{"compound": "alpha-Zr(HPO3)2", "method": "r2SCAN", "mean atomic volume [A^3/atom]": 13, "lab value": "Zr(HPO3)2 (P-3m1): volume = 12.89 Å³/atom (diffraction)"}
{"compound": "Y2HgS4", "space_group": "Fd-3m", "method": "r2SCAN+rVV10", "mean atomic volume [A^3/atom]": 25}
{"compound": "Cu2ZrS3", "space_group": "C2/c", "method": "r2SCAN", "mean atomic volume [A^3/atom]": 19}
{"compound": "HfZr2", "space_group": "C2/m", "method": "r2SCAN", "mean atomic volume [A^3/atom]": 23}
{"compound": "CuHgCl3", "space_group": "C2221", "method": "r2SCAN+rVV10", "mean atomic volume [A^3/atom]": 24}